Calculated properties

Antimony incorporated on the selenium sublattice (next to 2 Mg and 2 Zn) in Mg3Zn3S4Se2 [Cm, no. 8] (1 in every 6 substituted) was studied in evGW0@r²SCAN, where its theoretical largest energy gap near the Fermi level equals 1.626 eV and its theoretical highest occupied to lowest unoccupied eigenvalue gap equals 1.626 eV.
Ru2NiCu5 [P3m1] was studied in vdW-DF2 (remark: doubtful: it includes the strain energy of another functional's geometry), where its enthalpy of formation equals 0.26 eV atom⁻¹.
Neutral antisite germanium on the tin sublattice in SnGe7 [Imm2, no. 44] (32-atom simulation cell, Ge-rich chemical potentials) was studied in DFT (PBEsol), where its E_f equals 0.13 eV.
A neutral Ta vacancy (next to 3 Hf, 4 Si and 8 Ta) in HfTa3Si2 [Fmm2] (36-atom cell, from the pure elements) was studied in PET-MAD-S 1.6 (machine-learned potential), where its E_f equals 2.57 eV.
Within r²SCAN+rVV10, Ta4Ir5Zn(1 1 0) [P4/mmm, no. 123] (t_film = 8.1 Å) (remark: doubtful: it includes the strain energy of another functional's geometry) is found to have an E_surf of 3.22 J/m^2.
Pd7Al3(1 1 0) [C2/m, no. 12] (t_film = 15.4 Å) was studied in DFT-LDA, where its average DOS within approximately ±0.2 eV of the Fermi level equals 0.343 states/eV per atom.
Ag2HgGeS3Te(0 1 0) [Cm, no. 8] (t_film = 8.0 Å) was studied in WC (remark: doubtful: it includes the strain energy of another functional's geometry), where its E_surf equals 0.34 J/m^2.
Within DFT (PBEsol), YbPd2Si [Pnma, no. 62] is found to have an enthalpy of formation of -0.92 eV atom⁻¹.
Within hybrid DFT (HSE06), La2Rh2Pd(1 0 1) [P4/mbm, no. 127] (t_film = 12.0 Å) is found to have a theoretical Eg of 0.00 eV.
Ti2Ag [I4/mmm, no. 139] was studied in DFT (PBEsol), where its enthalpy of formation equals -0.08 eV atom⁻¹. Experiment gives it a formation enthalpy of -6.901 kJ/mol (powder, direct synthesis calorimetry).
Within HSEsol, rhombohedral barium bismuth oxide(11-20) [R-3, no. 148] (t_film = 12.4 Å) is found to have an ionization potential (IP) of 5.51 eV.
SrRh2Sn2 [I4/mmm, no. 139] was studied in r²SCAN+SOC, where its enthalpy of formation equals -0.67 eV atom⁻¹.